First-principles data

USb in P63/mmc, started as wurtzite by MS0 → mean atomic volume 37.4 A^3/atom [lab value: USb (Fm-3m): volume = 29.66 Å³/atom (diffraction)]
Zn5MgSiO8 in Immm by SevenNet-0 (machine-learned potential) → mean atomic volume 10.4 A^3/atom